Within DFT-PBEsol, AgAl3Cu (space group P2/m) is found to have an atomic volume of 16 Å³ per atom. Within MACE-MPA-0 (machine-learned potential), O6ScY3 (space group Cm) is found to have an atomic volume of 13 Å³ per atom. CrMo2Sc (space group P2/m) ((100)-plane biaxial strain: +1%) was studied in MACE-MPA-0 (machine-learned potential), where its atomic volume equals 16 Å³ per atom. 2H-WSSe (space group P63mc) was studied in DFT (LDA), where its atomic volume equals 18 Å³ per atom. Within DFT-PBEsol, Co3NiRuSi10 (space group Cm) (uniaxial strain ε = -1% along [010]) is found to have an atomic volume of 13 Å³ per atom. γ-CuTi-type AgZr was studied in DFT-r2SCAN, where its atomic volume equals 20 Å³ per atom. In experiments on it, the volume is 19.85 Å³/atom (diffraction). SiC (space group P3m1) (+1.2% biaxial strain in the (10-10) plane) was studied in PET-MAD-S 1.6 (machine-learned potential), where its atomic volume equals 11 Å³ per atom. When unstrained SiC (R3m) is measured, the volume is 10.35 Å³/atom (diffraction). chalcopyrite ZnSnP2 (space group I-42d) was studied in CHGNet 0.3.0 (machine-learned potential), where its atomic volume equals 23 Å³ per atom. ordered Sn0.25Si0.75O2 (space group Fmm2) (P = 4 GPa) was studied in rigid-ion Morse (force field), where its atomic volume equals 20 Å³ per atom. Within PBE+D3(BJ), cinnabar-type HgSe (space group P3221) (+2.25% biaxial strain in the (0001) plane) is found to have an atomic volume of 27 Å³ per atom. When unstrained HgSe (F-43m) is measured, the volume is 28.07 Å³/atom (diffraction). Al4P3As (space group I-42m) was studied in DFT-PBEsol, where its atomic volume equals 21 Å³ per atom. Within DFT-PBE, CdMg2O4Zn (space group P3m1) ((11-20)-plane biaxial strain: +1.2%) is found to have an atomic volume of 14 Å³ per atom. AgCu7O4 (space group R-3m) was studied in WC, where its atomic volume equals 13 Å³ per atom. Within DFT (LDA), cubic dititanium carbide is found to have an atomic volume of 13 Å³ per atom. Within DFT-PBEsol, C3Hf2Mo2N (space group R3m) is found to have an atomic volume of 11 Å³ per atom. Within MACE-MPA-0 (machine-learned potential), Ta2WC3 (space group Immm) is found to have an atomic volume of 11 Å³ per atom.